| Crystal | Space group | Method | Volume [Å³/atom] | expt. |
|---|---|---|---|---|
| Ba$_{3}$Si$_{2}$O$_{7}$ | C2/c | r2SCAN | 17.0 | - |
| Li$_{4}$MgZr$_{3}$N$_{6}$ | P3m1 | r2SCAN | 10.9 | - |
| Co5B2As | I4/mcm | r2SCAN | 9.7 | - |
| layered monoclinic germanium disulfide | - | r2SCAN+rVV10 | 25.8 | volume 25.78 Å³/atom (diffraction) |
| Ta2WB2C2 | P-6m2 | r2SCAN | 10.1 | - |
| Cu$_{13}$Ta$_{2}$Nb$_{10}$O$_{36}$ | C2/m | r2SCAN | 13.7 | - |
| Nb$_{3}$Sn$_{2}$C$_{2}$ | R$\bar{3}$m | PBEsol | 15.3 | - |
| V$_{3}$AsN | Cmcm | r2SCAN | 12.1 | - |
| Ta$_{5}$O$_{11}$Cl$_{2}$ | Amm2 | r2SCAN+D4 | 15.6 | - |
| columbite-type magnesium metavanadate | - | r2SCAN | 10.1 | MgV2O6 (C2/m): volume 11.28 Å³/atom (diffraction) |
| LuCo$_{2}$Si$_{2}$ | I4/mmm | r2SCAN | 13.9 | - |
| Pb2CoTaO6 | Fm-3m | r2SCAN | 12.0 | - |
| SrCuRhS3 | P-31m | r2SCAN | 19.6 | - |
| Sc$_{2}$HfSiO$_{4}$(AsO$_{4}$)$_{2}$ | Imma | r2SCAN | 11.3 | - |
| Ta3Al | Pm-3n | PBEsol | 17.1 | - |
| Mn4FeGeB2 | I4/mcm | r2SCAN | 10.7 | - |
| hafnium pyrovanadate | Pa$\bar{3}$ | r2SCAN | 17.5 | volume 16.77 Å³/atom (diffraction) |
| SrCa$_{3}$Se$_{2}$S$_{2}$ | I4/mmm | r2SCAN+rVV10 | 25.5 | - |
| NiAl$_{16}$Hf$_{7}$O$_{40}$ | P1 | r2SCAN0 | 11.0 | - |
| CuZn$_{4}$S$_{4}$Br | P2$_{1}$3 | r2SCAN | 20.2 | - |
| Ca$_{7}$WO$_{7}$ | P4/nmm | r2SCAN | 14.0 | - |
| CsZr3Bi5 | P6/mmm | r2SCAN+rVV10 | 33.5 | - |
| MgPH | C2 | HSE06 | 17.4 | - |
| Hf$_{2}$Ta$_{6}$C$_{7}$ | P4$_{3}$32 | r2SCAN | 12.2 | - |
| Ba$_{8}$Zn$_{9}$Al$_{2}$Si$_{35}$ | R3 | r2SCAN | 21.4 | - |
| La$_{3}$ScMo$_{8}$Al$_{16}$ | I4/mmm | r2SCAN | 17.7 | - |
| MgHgGeSiAsP3 | P1 | r2SCAN | 22.2 | - |
| iron monoboride | I4$_{1}$/amd | r2SCAN | 8.2 | FeB (Pnma): volume 8.23 Å³/atom (300 K, diffraction) |
| Sc$_{16}$HfSi$_{15}$O$_{56}$ | R$\bar{3}$m | r2SCAN | 9.3 | - |
| Sc$_{3}$Mo$_{8}$N$_{16}$ | P2/m | r2SCAN | 10.5 | - |
| GaAl5P6 | P31m | r2SCAN+rVV10 | 20.4 | - |
| Li11CuMo6O24 | P1 | HSE06 | 13.7 | - |